Calculated properties

crystal	space group	method	remark	calculated band gap [eV]	experiment
monoclinic MgNa2GeO4	Pc	r²SCANh	-	4.96	-
monoclinic VClF2	Cc	r²SCAN+U	-	1.34	-
NaLiFe2Cl6	Pmn21	HSE06 hybrid DFT	-	3.79	-
HgCd2O3	C2/m	HSE06 hybrid DFT	-	1.23	-
rhombohedral TiAg2Br6	R3	r²SCAN+rVV10	-	1.01	-
tetragonal PdCaF4	I4/mcm	HSE06 hybrid DFT	-	3.49	-
tetragonal CdSrO2	I41/amd	HSE06 hybrid DFT	-	2.71	-
tetragonal RuSrGeF	P4/nmm	r2SCAN meta-GGA	-	0.00	-
monoclinic Be5B2F16	C2	DD-r²SCANH	-	14.76	-
Cs2Ti2O5	P-43m	r2SCAN meta-GGA	-	3.94	-
triclinic NbReO10P2	P-1	r2SCAN meta-GGA	-	0.00	-
monoclinic PtNi2P6	P21	HSE06 hybrid DFT	-	0.00	-
triclinic AuTl3TeO5	P-1	r²SCAN+rVV10	-	1.43	-
tetragonal MgNa2F4	I4/mmm	HSE06 hybrid DFT	-	8.23	-
triclinic KSi3AsSe5	P1	r2SCAN meta-GGA	-	2.05	-
rhombohedral Ni4Li3F18	R3	r²SCAN+U	-	0.72	-
LiYSiO4	Cc	r2SCAN meta-GGA	-	5.94	-
tetragonal TiMgSrO4	P4mm	r2SCAN meta-GGA	-	2.16	-
orthorhombic Au4CuKS3	Ibam	HSE06 hybrid DFT	-	2.49	-
tetragonal TiTl2O2F2	I4/mmm	HSE06 hybrid DFT	-	2.95	-
CaAlO(BO3)	Ccc2	r2SCAN meta-GGA	-	5.46	-
tetragonal AuCsC2	P4/mmm	HSE06 hybrid DFT	-	2.70	-
rhombohedral InRbBr2	R-3m	HSE06 hybrid DFT	-	3.36	-
Ir2OSe2	Pbcn	r²SCAN+rVV10	-	0.57	-
B-type Y2O3	-	DD-r²SCANH with spin-orbit coupling	-	6.70	Y2O3 (bixbyite, Ia-3): band gap 5.5 eV
monoclinic Cd2AsCl2	P21/c	HSE06 hybrid DFT	-	1.91	-
cubic BiAcRa2O6	Fm-3m	HSE06 hybrid DFT	-	3.56	-
orthorhombic Pt4Lu7Ge6	Fmmm	r2SCAN meta-GGA	-	0.00	-
SrLuCuCoO5	P4mm	r2SCAN meta-GGA	-	0.51	-
monoclinic Au4Na5O8F	C2/m	r2SCAN meta-GGA	-	1.68	-
PrAcN2	P63mc	r2SCAN meta-GGA	4f levels left out	1.02	-
orthorhombic Mg2BN2H	Imm2	HSE06 hybrid DFT	-	4.86	-